Simulation summary

M-GdNbO4, Mg dopant on a Nb site (Mg(Nb)), sublattice concentration 1/4; PBEsol; calculated largest energy gap near the Fermi level: 2.887 eV; calculated ε(lowest unoccupied) − ε(highest occupied): 0.000 eV; vs measured: undoped GdNbO4 (monoclinic fergusonite, C2/c): band gap = 4.93 eV (powder, UV-vis diffuse reflectance)